Fe2O3 (Pna21): theory against experiment

Volume: calculated: r²SCAN+U 10.68 Å³/atom; HSE06 10.59 Å³/atom; r²SCAN+U+rVV10 10.59 Å³/atom | experiment: 10.56 Å³/atom (diffraction)
Formation energy: calculated: r²SCAN+U+rVV10 -1.675 eV/atom; HSE06 -1.733 eV/atom; r²SCAN+U -1.669 eV/atom | experiment: -797.9 kJ/mol, or -1.654 eV/atom (formation enthalpy, acid solution calorimetry)